First-principles data

PbSnCaSrTe₄ (space group P2/m), under uniaxial strain of +2% in the [010] direction by PET-MAD-S 1.6 (machine-learned potential) => volume 34.8 Å³/atom
Sr₂FeNbO₆ (strontium iron niobate) (space group C2/m) by DFT-HSE06 (remark: not the ground state) => volume 12.4 Å³/atom
PdNiNa₂Cs₂Se₄ (space group Pmm2) by DFT-r2SCAN => volume 28.7 Å³/atom
GaAl₂Sb₂As (space group I4mm) by rMS-RPBEl => volume 22.0 Å³/atom
Nb5TiC3N3 (space group P3m1) by DFT-r2SCAN => volume 11.1 Å³/atom
Sc₂TeN (space group P4/mmm) by PET-OMAD-S (machine-learned potential) => volume 18.4 Å³/atom
ZnCdMg₂S₄ (space group Cm), at 1.5 GPa by DFT-r2SCAN => volume 21.9 Å³/atom
InB₃P₃As (space group Cm), at 2 GPa by DFT-r2SCAN => volume 15.1 Å³/atom
Zr5TaSi4 (space group P4/m), -1.2% biaxial strain in the (001) plane by DFT-r2SCAN => volume 17.9 Å³/atom
In₂CuAg₂Ni (space group P3m1) by DFT-r2SCAN => volume 16.5 Å³/atom
Mo₄TaZr (space group Cmmm) by EAM (force field) => volume 16.8 Å³/atom
SnAg₃ (space group P6₃/mmc), -0.8% (10-10) biaxial strain by DFT-r2SCAN => volume 18.8 Å³/atom; vs lab value: unstrained SnAg3 (Pmmn): volume = 18.49 Å³/atom (diffraction)
VCo5Al2 (space group R-3m) by MACE-MPA-0 (machine-learned potential) => volume 11.6 Å³/atom
BiSbO₂Se (space group Cmmm), -2.25% (001) biaxial strain by DFT-PBEsol => volume 16.8 Å³/atom
Ga₂Ni₄ErLa (space group P-6m2) by DFT-r2SCAN => volume 17.1 Å³/atom
In3Ga3P5As (space group P3m1), +1% uniaxial strain along [1-100] by DFT-r2SCAN => volume 23.5 Å³/atom
Cu3Bi (space group P63/mmc) by PET-OMAD-S (machine-learned potential) => volume 15.5 Å³/atom
MnB (manganese monoboride) (space group Cmcm), -1.6% (010) biaxial strain by DFT-PBEsol => volume 7.9 Å³/atom; vs lab value: unstrained MnB (Pnma): volume = 8.59 Å³/atom (300 K, diffraction)
CTe₂ (carbon ditelluride) (space group P4₂/mnm) by SevenNet-0+D3(BJ) (machine-learned potential) => volume 33.7 Å³/atom
Be₂BO₃H (space group R-3c), -1.5% (0001) biaxial strain by DFT-HSE06 => volume 9.4 Å³/atom
Gd₂C (digadolinium carbide) (space group R-3m) by DFT-PBEsol => volume 22.7 Å³/atom
In₃Zr (space group I4/mmm) by MS2 => volume 21.9 Å³/atom
Zn₄MgSeTe₄ (space group R3m) by DFT-r2SCAN => volume 28.4 Å³/atom
tetragonal strontium stannate (space group I4/mcm), -3% (001) biaxial strain by DFT-HSE06 => volume 12.7 Å³/atom; vs lab value: unstrained SrSnO3 (Pnma): volume = 13.13 Å³/atom (diffraction)